Calculations on orthorhombic MnFeSi4 [Cmce] with r2SCAN yield a compression modulus of 176 GPa.

Calculations on monoclinic IrV3O9 [C2/c] with r2SCAN+U yield a compression modulus of 47 GPa.

Calculations on hexagonal CsPbP [P6_3mc] with r2SCAN+rVV10 yield a ρ_calc of 5.87 g/cm3, an energy relative to the most stable decomposition products of 55 meV/atom and a cohesion energy of 2.88 eV/atom.

Calculations on rhombohedral MgSi10C10 [R3m] with r2SCAN yield a BTE-calculated LTC along the a axis at 300 K using r2SCAN of 138.60 W/m-K, a component of the lattice thermal conductivity tensor along b at 300 K (DFT-r2SCAN, BTE) of 138.60 W/m-K, a r2SCAN BTE lattice thermal conductivity along c at 300 K of 50.55 W/m-K, a phonon MFP at 50% of cumulative κ_L at 300 K from the Boltzmann transport equation with r2SCAN of 94.2 nm, an average LTC at 300 K excluding isotope scattering, from r2SCAN Boltzmann transport calculations of 127.92 W/m-K and a relative weight of four-phonon processes in the scattering of heat-conducting phonons at 300 K (r2SCAN Boltzmann transport) of 4.4 %.

With r2SCAN+rVV10, we obtain for the monoclinic Hg2Cd2GeS6 (11-1) surface [Cc] (remark: may be polar) an E_surf of 0.48 J/m^2.

Calculations on the (001) surface of Ba4InO [Cmcm] with r2SCAN+rVV10 (remark: perhaps lowered by a distortion) yield an E_surf of 0.48 J/m^2.

Calculations on Hf6MoZn5 [Cmmm] with anisotropic Eliashberg theory in r2SCAN yield a Tc within anisotropic Migdal-Eliashberg theory at the r2SCAN level of 0.0 K.

Calculations on cubic ZnCo2Se4 [Fd-3m] with HSE06 yield a calculated bandgap of 1.07 eV.

Calculations on orthorhombic LuRuSi3 [Cmmm] with r2SCAN yield a modulus of rigidity of 52 GPa and a modulus of elasticity of 137 GPa.

Calculations on tetragonal CdPbP8 [P4/nmm] (temperature: 300) with Boltzmann equation in PET-MAD, on a structure that the potential relaxed and DFT didn't yield an average κ_L at 300 K (MLIP, BTE) of 2.06 W/m-K, a maximum directional lattice thermal conductivity κ_lat at T = 300 K (BTE with MLIP force constants) of 2.69 W/m-K, a lattice contribution to the thermal conductivity at 300 K, minimized over direction (Boltzmann equation, ML interatomic potential) of 0.79 W/m-K, a lattice thermal conductivity anisotropy ratio κ_max/κ_min at 300 K (BTE, machine-learned potential) of 3.39, an average isotopically pure lattice thermal conductivity at 300 K (BTE, machine-learning potential) of 2.06 W/m-K and a mean frequency-normalised phonon linewidth at 300 K from MLIP-based Boltzmann transport of 2.04 %.

Calculations on orthorhombic selenium dioxide [P2_12_12_1] with r2SCAN+rVV10 yield a modulus of rigidity of 20 GPa and a modulus of elasticity of 48 GPa.

Calculations on ScAlN2 [Pmc21] with HSE06 yield a calculated smallest valence-to-conduction band separation at the same k-point of 4.27 eV.

With r2SCAN+rVV10 with independent particles and HSE06's gap, where absorption reaches 1 per μm, we obtain for hexagonal Rb2Te2 [P-62m] (remark: by direct transitions alone, 1.96 eV above the indirect gap) an absorption onset (α = 1 μm⁻¹) of 3.16 eV.

Calculations on rhombohedral La8Pt3Te5 [R-3m] with r2SCAN yield a ρ_calc of 7.54 g/cm3, an energy relative to the most stable decomposition products of 21 meV/atom, a cohesion energy of 5.35 eV/atom and a D(E_F) of 0.70 per eV per atom.

Calculations on the orthorhombic ScWB4 (131) surface [Cmmm] with r2SCAN yield a work function of 4.40 eV.

With r2SCAN, we obtain for hexagonal Fe7Ga3As [P6_3/mmc] a magnetization M of 1.64 μ_B/atom.

With r2SCAN+rVV10, we obtain for the orthorhombic BaPt3Zn2 (041) surface [Cmmm] an E_surf of 1.30 J/m^2.

With r2SCAN, we obtain for the tetragonal Ba2Sc2O5 (102) surface [P4/mmm] an E_surf of 0.64 J/m^2.

With r2SCAN, we obtain for monoclinic AlMoO4 [C2/m] a calculated E_P at the smallest direct gap of 0.00 eV.

With a learned potential, on a structure that the potential relaxed and DFT didn't, we obtain for hexagonal Mg2InN [P6_3/mmc] an equilibrium volume V_0 from ML force field relaxation only (no DFT relaxation) of 17.75 Å³ per atom, a MLFF formation energy E_form of the MLFF-optimised structure without DFT re-optimisation of -0.476 eV/atom and a MLIP energy above competing phases (MLIP-relaxed structure, no DFT relaxation) of 118 meV/atom.

With r2SCANh, we obtain for ScP [F-43m] a cell volume per atom of 26.0 Å³ per atom. Experimentally, ScP (Fm-3m) has a volume of 18.74 Å³/atom (diffraction).

With r2SCAN, we obtain for monoclinic lithium metavanadate [Cc] a highest piezoelectric coupling k² for thickness-longitudinal vibration of 3.3 %, a piezoelectric charge coefficient d_33 along the direction of its maximum of 16.6 pC/N, an e_33,max of 0.27 C/m², a maximum effective transverse piezoelectric coefficient e31,f of 0.48 C/m², a g_33,max of 297.5 mV m/N and a largest ratio of the squared effective piezoelectric coefficient e31,f to the absolute permittivity of 4.5 GPa.

Calculations on Mn4AlSi3 [R3] with r2SCAN yield a cell volume per atom of 12.3 Å³ per atom.

Calculations on the tetragonal VMn7Co4Zn2Ga2 (111) surface [P-42m] with r2SCAN yield an E_surf of 2.12 J/m^2.

Calculations on Ni2SiO4 [Fd-3m] (temperature: 300) with Boltzmann equation in r2SCAN+U (remark: without scattering by spins) yield a r2SCAN+U direction-averaged lattice thermal conductivity κ_L at 300 K of 29.1 W/m-K, a smallest principal value of the lattice thermal conductivity tensor at 300 K from the Boltzmann transport equation with r²SCAN+U of 29.09 W/m-K and a ratio of κ_ph along the most conductive direction to that along the least conductive (300 K, Boltzmann equation, r²SCAN+U) of 1.00.

Calculations on the monoclinic BeCdAs4 (111) surface [Pc] with r2SCAN+rVV10 (remark: may be polar) yield an E_surf of 0.74 J/m^2.

With HSE06, we obtain for hexagonal Ba3CaTe2S3 [P6_3/m] a calculated bandgap of 0.92 eV.

Calculations on monoclinic silica [C2/m] (gap: HSE06, wavelength: 589, thickness: 500) with r2SCAN with independent particles and HSE06's gap, where absorption reaches 1 per μm (remark: 0.61 eV above the gap) yield an absorption onset (α = 1 μm⁻¹) of 9.08 eV.

Calculations on half-Heusler LiCdSb with r2SCAN+rVV10 yield a compression modulus of 44 GPa.

Calculations on the (120) surface of PdPt3S4 [P42/m] with r2SCAN yield an E_surf of 1.07 J/m^2.

With Boltzmann equation in r2SCAN+rVV10, we obtain for orthorhombic CrVO2(OH)2 [Pmn2_1] an off-diagonal fraction κ_OD/κ_L at 300 K (BTE, r2SCAN) of 1.97 % and a mode-averaged phonon linewidth normalized by frequency at 300 K in r2SCAN with van der Waals corrections of 1.3 %.

With r2SCAN+rVV10, we obtain for tetragonal CaPb4Se5 [P4/nmm] a max. principal κ_L (300 K, BTE, r2SCAN) of 1.71 W/m-K.